Compound, Symmetry, System, Method, Remark, Result, observed
orthorhombic Sc2S3, Fddd, -, r2SCAN, -, magnetization M 0.00 μB per atom, -
Ta2NiAs, P21/m, "(11-2) surface, no spin", r2SCAN, -, work function Φ 4.38 eV, -
chalcopyrite GaAgSe2, -, -, r2SCAN, -, electronic part of the relative permittivity at the r²SCAN level 7.76, electronic permittivity = 6.8 (chalcopyrite)
cubic NbO, Pm-3m, -, "a learned potential, at 300 K with vibrations, on a structure that the potential relaxed and DFT didn't", -, vibrationally corrected equilibrium volume at 300 K (machine learning interatomic potential) 12.39 Å³ per atom, volume = 12.44 Å³/atom (diffraction)
orthorhombic Ga3LaCaS7, Cmm2, -, HSE06, -, theoretical direct band gap 3.38 eV, -
YAG (Al5Y3O12), Ia-3d, -, r2SCAN, -, high-frequency dielectric constant ε∞ 3.40; lowest zone-centre optical mode frequency 120 1/cm; ω_max(Γ) with LO–TO splitting 867 1/cm; average frequency of the IR-active modes 261 1/cm, electronic permittivity = 3.5 (garnet)
fergusonite TaLuO4, C2/c, -, r2SCAN, -, "r2SCAN-BTE phonon thermal conductivity at 300 K, maximised over all directions 6.79 W/(m K); r2SCAN gain in phonon thermal conductivity at 300 K with all elements monoisotopic 0.04 %", -
monoclinic CdAg2SiS4, Pc, (010) slab, r2SCAN, -, γ_surf 0.28 J m⁻², -
orthorhombic SnPdSrSb, Cmcm, (001) slab, r²SCAN+rVV10, -, work function Φ 3.80 eV, -
orthorhombic CuGd3O6, Cmmm, -, r²SCAN+U, -, V/N 14.3 Å³ per atom, -
In2SnTe, I-42d, -, evGW0, -, theoretical bandgap energy 0.26 eV, -
tetragonal AuSmSb2, P4/nmm, -, r2SCAN, 4f moments left out, magnetization M 0.00 μB per atom, -
trigonal GaGeO3, P-31m, -, HSE06, -, HSE06 BTE lattice thermal conductivity κL in the best-conducting direction at 300 K 28.73 W/(m K), -
tetragonal In3CuSb2Te2, P-4m2, -, r²SCAN+rVV10, -, ρ 5.84 g/cc; energy above the lowest-energy combination of other phases 13 meV/atom; crystal binding energy relative to isolated atoms 3.09 eV/atom, -
monoclinic Au2Y5, C2/c, -, r2SCAN, -, "majority-minus-minority spin polarisation of the current 0.00 %; ħω_p (minimum over directions) 1.08 eV; largest principal value of the plasma frequency tensor 1.83 eV; ρλ 44.2 10⁻¹⁶ Ω m²; resistivity × electron MFP, best axis 29.8 10⁻¹⁶ Ω m²; ρλ figure of merit along the least favorable axis 72.6 10⁻¹⁶ Ω m²", -
hexagonal AuK5P2, P6_3/mmc, -, r2SCAN, -, ρ 2.92 g/cc; energy above the lowest-energy combination of other phases -26 meV/atom; crystal binding energy relative to isolated atoms 2.31 eV/atom, -